Computed values

crystal, space group, system, method, remark, result, measured
ordered NiGe₀.₂₅Si₀.₇₅, Pm, under 16 GPa, DFT-PBE, -, lattice parameter a 5.116 angstrom; b-axis length 3.299 angstrom; unit cell dimension c 5.492 angstrom; volumetric mass density 7.017 g/cm^3; avg. NN distance r_NN 2.257 angstrom; shortest center-to-vertex distance in the Si coordination polyhedron 2.239 angstrom, -
2H-tungsten diselenide, P6₃/mmc, uniaxial [0001] strain of -2.4%, GW (G₀W₀@PBE), doubtful, computed band-gap energy 0.86 eV, "unstrained WSe2 (2H, P63/mmc): band gap 1.2 eV (bulk, indirect)"
ordered In₀.₇₅Ga₀.₂₅Se, P3m1, -, PBE+D3(BJ), -, V/N 28.2 A^3/atom, -
Cu2SSe, P3m1, "-3% biaxial strain in the (100) plane, other dimensions held", DFT-PBEsol, -, avg. NN distance r_NN 2.252 angstrom; shortest center-to-vertex distance in the Cu coordination polyhedron 2.219 angstrom; first-shell Cu bond distance (max.) 2.733 angstrom, -
GaInPt, F-43m, -, DFT-PBEsol, -, volumetric mass density 10.74 g/cm^3; avg. NN distance r_NN 2.672 angstrom; lattice parameter a 6.170 angstrom; Ga-site bond length averaged over the 4 nearest neighbours 2.672 angstrom, -
WS2, -, sheet, Stillinger-Weber (force field), without LO-TO splitting, ω_max(Γ) 486 1/cm, -
Fe₃O₆Se, R3, in the unit cell of Fe₃SO₆, DFT-PBEsol, "doubtful: the average over energy may be far from the value at the Fermi level itself, and can even change the other way", density of electronic states g(E) within roughly 0.2 eV on either side of the Fermi level 0.826 states/eV per atom; electron spin polarization in an energy window around E_F -42.18 %, -
Mo₇Ti, C2/m, uniaxial [001] strain of -1%, DFT (LDA), -, V/N 14.9 A^3/atom, -
C₃NTi₄, Pm-3m, -, DFT-r2SCAN, -, heat of formation -1.31 eV atom⁻¹, -
Cd₄Fe₆MoO₁₆, C2, -, PBE+U, -, largest atomic spin magnetic moment 4.230 μB, -
lonsdaleite (C), P63/mmc, -1.5% biaxial strain in the (10-10) plane, GW (G₀W₀@LDA), -, computed band-gap energy 4.68 eV, "unstrained C (diamond, Fd-3m): band gap 5.5 eV (300 K)"
hexagonal indium nitride, -, -, PET-OMAD-S (machine-learned potential), -, V/N 15.5 A^3/atom, volume 15.39 Å³/atom (diffraction)
15R-silicon carbide, -, +1% axial strain along [0001] at fixed cross-section, GFN1-xTB (tight binding), -, hole eff. mass (directional harmonic avg.) 0.994 mₑ; energy relative to the unstrained structure 1.583 meV/atom; σ_uniaxial (tensile > 0) 4.435 GPa, "unstrained SiC (4H, P63mc): hole mass 1 m_e (density-of-states)"
ordered InGa₀.₅Al₀.₅S₃, R3, -, DFT-PBE, -, heat of formation -0.61 eV atom⁻¹, -
sinoite (disilicon dinitride oxide), -, biaxially strained by -3% in the (001) plane, DFT-PBEsol, -, energy relative to the unstrained structure 20.24 meV/atom; ⟨σ_∥⟩ (tension positive) -8.468 GPa, -
AlBN₄Y₂, Cm, -, DFT-PBE, -, conduction-band effective mass 0.36 mₑ, -